With GGA-PBEsol, we obtain for trigonal Al3SbAs2 [P3m1] (constrained to the Ga3SbAs2 lattice) a bulk modulus B0 of 68 GPa. Calculations on rhombohedral KHgAs3O6 [R3] with GGA-PBEsol (remark: without LO-TO splitting) yield a highest-frequency Γ mode without LO–TO splitting of 812 cm⁻¹. Calculations on cubic CsRbSnI6 [F-43m] with PET-OMAD-S+D3(BJ) (machine-learned potential) yield a modulus of rigidity (Hill average) of 9.22 GPa, a modulus of elasticity (Hill average) of 23.45 GPa, a C11 of 24.48 GPa, a C12 of 13.38 GPa, a C44 of 12.95 GPa and a ν (Hill average) of 0.271. Calculations on tetragonal Cd3S2Se [I-4m2] with PBE+D3(BJ) yield a modulus of rigidity (Hill average) of 14.96 GPa, a modulus of elasticity (Hill average) of 41.21 GPa, a C11 of 82.04 GPa, a C12 of 35.81 GPa and a C13 of 50.41 GPa. With PET-MAD-S 1.6 (machine-learned potential), we obtain for monoclinic Ti3MoSi3Ge [Pm] (uniaxial strain ε = -2% along [100]) a cell volume per atom of 15 Å³ per atom. With DFT-LDA, we obtain for ZnTiTeO6 [Cm] a theoretical smallest direct gap of 2.020 eV. Calculations on tetragonal In2PAs [P-4m2] with GGA-PBE (remark: without LO-TO splitting) yield a highest-frequency Γ mode without LO–TO splitting of 281 cm⁻¹. Calculations on LiTaO3 [Cmcm] with GGA-PBE yield a lattice parameter a of 6.670 Å, a unit-cell edge length b of 7.614 Å, a length of lattice vector c of 5.680 Å, a theoretical density of 5.431 g/cc and an avg. NN distance rNN of 1.918 Å. Experiment gives LiTaO3 (trigonal, R3c) a density of 7.45 g/cm³ (single crystal, 298 K). With GGA-PBE, we obtain for orthorhombic Mn6Pt5Cu [Pmmm] (biaxially strained by -1.6% in the (010) plane) a longest center-to-vertex distance in the Pt coordination polyhedron of 2.993 Å. Calculations on orthorhombic SnSiO4 [Cmmm] (biaxially strained by +3% in the (001) plane) with PBE+D3 yield a lowest zone-center optical phonon frequency (negative if imaginary) of 133.3 cm⁻¹. With PET-MAD-S 1.6 (machine-learned potential), we obtain for tetragonal SrCdF4 [P4/mmm] (remark: without LO-TO splitting) a highest-frequency Γ mode without LO–TO splitting of 380 cm⁻¹. With PET-OMat-S (machine-learned potential), we obtain for tetragonal CsCr2P2 [I4/mmm] a cell volume per atom of 24 Å³ per atom. Calculations on tetragonal Pb2HfTiO6 [P4/mmm] (P = 6 GPa) with GGA-PBEsol yield a cell volume per atom of 13 Å³ per atom. With revPBE, we obtain for monoclinic Sr2HfMoN4 [C2/m] a cell volume per atom of 14 Å³ per atom. With r2SCAN meta-GGA, we obtain for monoclinic K2Bi4S7 [C2/c] a theoretical E_gap of 1.6 eV. Calculations on monoclinic Au2CuSn3 [C2/m] with GGA-PBEsol yield a lattice parameter a of 22.16 Å, a unit-cell edge length b of 4.262 Å, a length of lattice vector c of 5.364 Å, a theoretical density of 10.67 g/cc, an avg. NN distance rNN of 2.704 Å and a conventional unit cell angle β of 90.38 °. Calculations on alpha-Ti (biaxially strained by +1% in the (0001) plane) with MEAM (force field) yield a cell volume per atom of 18 Å³ per atom. When unstrained Ti (P63/mmc) is measured, the volume is 17.66 Å³/atom (diffraction). With MACE-MPA-0 (machine-learned potential), we obtain for rhombohedral ZnSnO3 [R32] a C44 of 46.28 GPa, a ν (Hill average) of 0.357, a polycrystalline longitudinal elastic wave velocity vl of 5.859 km s⁻¹, a transverse wave speed cT in a polycrystalline solid of 2.765 km s⁻¹ and a Debye characteristic temperature from elastic data of 406.4 K. With r2SCAN meta-GGA, we obtain for orthorhombic Cu3PS4 [Pmn21] (remark: doubtful) an effective mass of electrons of 0.66 m_0. With DFT-LDA, we obtain for hcp Ir [P63/mmc] (-1% biaxial strain in the (0001) plane) a DOS within ~0.2 eV of EF of 1.070 states/eV per atom, an energy relative to the unstrained structure of 6.408 meV per atom and a mean biaxial stress (tension positive) of -7.472 GPa. With RPBE, we obtain for trigonal InAl3N4 [P3m1] (remark: doubtful: it includes the strain energy of another functional's geometry) an E_f of -0.8 eV/atom. Calculations on rhombohedral LaGaSc2O6 [R3] (-3.6% biaxial strain in (10-10), no Poisson relaxation) with GGA-PBE (remark: doubtful) yield an effective mass of electrons of 2.57 m_0. Calculations on hexagonal Mg3BiPAs2 [P-6m2] (P = 1.5 GPa) with GGA-PBEsol (remark: without LO-TO splitting) yield a highest-frequency Γ mode without LO–TO splitting of 427 cm⁻¹. Calculations on monoclinic HfZr5N6 [C2/m] with PW91 yield a DOS within ~0.4 eV of EF of 0.302 states/eV per atom.